{"formula": "Sr2PI", "sg": "R-3m, no. 166", "xc": "DFT (r2SCAN)", "shear modulus [GPa]": 20, "modulus of elasticity in tension [GPa]": 49}
{"formula": "ThTiSi", "sg": "I4/mmm, no. 139", "xc": "DFT (r2SCAN)", "shear modulus [GPa]": 45, "modulus of elasticity in tension [GPa]": 116}
{"formula": "Hf3ZrCN3", "sg": "Pm-3m", "xc": "DFT (r2SCAN)", "volume per atom [Å3/atom]": 11.9}
{"formula": "SrZrSb", "sg": "I4/mmm, no. 139", "xc": "r2SCAN+rVV10", "compression modulus [GPa]": 52}
{"formula": "CaMnSi", "sg": "P4/nmm, no. 129", "xc": "r2SCAN+rVV10", "maximum local moment m_max [Bohr magnetons]": 3.72, "magnetic polarization J [T]": 0.00, "FM stabilisation energy against the most favourable competing order [meV per magnetic atom]": -299, "experiment": "ordered moment 3.27 μB (powder, for Mn, neutron diffraction)"}
{"formula": "TiIn31P32 (210)", "sg": "P-43m, no. 215", "xc": "r2SCAN+rVV10", "surface energy σ [J m-2]": 1.13}
{"formula": "NdNiIn", "sg": "P-62m, no. 189", "xc": "DFT (r2SCAN)", "compression modulus [GPa]": 84}
{"formula": "SiBCP", "sg": "P3m1, no. 156", "xc": "r2SCAN+rVV10", "E_form [eV/atom]": -0.27}
{"formula": "KTi5O8", "sg": "Cm", "xc": "DFT (r2SCAN)", "volume per atom [Å3/atom]": 12.2}
{"formula": "YAl2Si2 (01-11)", "sg": "P-3m1, no. 164", "xc": "the study of adsorption in HSE06+D4 (starting from r2SCAN's structures)", "HSE06-D4 Ead of H [eV]": -0.56}
{"formula": "CaBAsO5", "sg": "P21/c, no. 14", "case": "neutral vacancy on the O sublattice (V_O)", "xc": "DFT (r2SCAN)", "change in total cell magnetization due to one vacancy [Bohr magnetons]": 0.00}
{"formula": "ZnGe2I6", "sg": "Cm", "xc": "DFT (r2SCAN)", "volume per atom [Å3/atom]": 38.1}